rhombohedral nickel trifluoride (NiF3) (R-3) by r²SCAN -> maximum local magnetic moment 1.57 Bohr magnetons, spontaneous magnetization 0.27 T, energy of the lowest non-ferromagnetic order relative to the ferromagnetic state 12 meV per magnetic atom
triclinic SrPt7(SO4)8 (P-1), (01-1) surface by r²SCAN (remark: may be polar) -> E_surf 0.57 J m-2
trigonal LaPtI (P-3m1), NSP calculation by r²SCAN -> D_calc 7.55 g/cm³, energy of cohesion 5.11 eV per atom
monoclinic Ge2VO6 (C2/c) by HSE06 -> calculated electronic band gap 2.81 eV
Th3P4-type La3Se4 by r2SCAN+rVV10 -> shear modulus μ 27 GPa, elastic modulus 73 GPa
Pb5Zr2Ti3O15 (Pmm2) by r²SCAN -> magnetization M 0.00 μ_B/atom
monoclinic Be2Sn2As3P (C2) by HSE06 -> calculated smallest valence-to-conduction band separation at the same k-point 1.52 eV, calculated band gap with SOC 1.24 eV
monoclinic Sr23PtNb4O32 (Pm) by r²SCAN -> atomic volume 17.3 Å^3/atom
CuTaS3 (Pnma) by an optimally tuned hybrid with spin-orbit coupling -> calculated electronic band gap 1.16 eV; vs expt.: band gap = 1.24 eV (photoluminescence)
PbCl2-type barium bromide chloride by r2SCAN+rVV10 -> E_f -2.75 eV per atom
alpha-BaZn2As2 (Pnma) by r2SCAN+rVV10 -> D_calc 6.09 g/cm³, decomposition energy (negative if stable) -121 meV/atom, energy of cohesion 3.19 eV per atom
trigonal AgGe2Te3 (P-3m1) by r2SCAN+rVV10 -> D_calc 6.97 g/cm³, decomposition energy (negative if stable) 21 meV/atom, energy of cohesion 3.16 eV per atom, N(EF) 0.36 per eV per atom
Ba3AlP3 (Cmce) by r²SCAN -> shear modulus μ 20 GPa, elastic modulus 53 GPa
spinel trinickel tetrasulfide by r²SCAN -> magnetization M 0.03 μ_B/atom
PbY4Ti3O14 (R-3m), (21-31) surface by r²SCAN (remark: may be polar) -> E_surf 1.28 J m-2
body-centered cubic vanadium, (211) surface by r²SCAN -> E_surf 2.97 J m-2; vs expt.: V (bcc, Im-3m): mean surface energy = 2.5 J/m²
monoclinic Ag2CdSnTe3S (Cm) by an optimally tuned hybrid (PBE-based) -> short-range HFX fraction αSR (tuned) 31.1 %, Wannier function spread (tuning orbital) 3.22 Å²
AgMg2GaTe4 (I-4) by HSE06 -> calculated smallest valence-to-conduction band separation at the same k-point 1.93 eV, calculated band gap with SOC 1.68 eV, D_calc 4.73 g/cm³, decomposition energy (negative if stable) 18 meV/atom
monoclinic Ca5MnO6 (C2/m) by HSE06 -> calculated smallest valence-to-conduction band separation at the same k-point 4.43 eV, D_calc 3.66 g/cm³, decomposition energy (negative if stable) 23 meV/atom
pyrite-type platinum diantimonide by HSE06 with spin-orbit coupling -> calculated electronic band gap 0.10 eV; vs expt.: band gap = 0.11 eV (pyrite, little temperature dependence up to room temperature)
Hg2Ru2O7 pyrochlore by r²SCAN -> E_f -0.86 eV per atom
monoclinic SrCoRuO5 (P2_1/c) by r2SCAN+U -> magnetization M 0.00 μ_B/atom
orthorhombic CaVO3 (Pnma), (100) surface by r²SCAN -> workfunction 4.09 eV
triclinic copper tungstate by r2SCAN+U+rVV10 -> maximum local magnetic moment 0.74 Bohr magnetons, spontaneous magnetization 0.00 T, energy of the lowest non-ferromagnetic order relative to the ferromagnetic state -9 meV per magnetic atom; vs expt.: ordered moment = 0.67 μB (triclinic cuproscheelite, for Cu)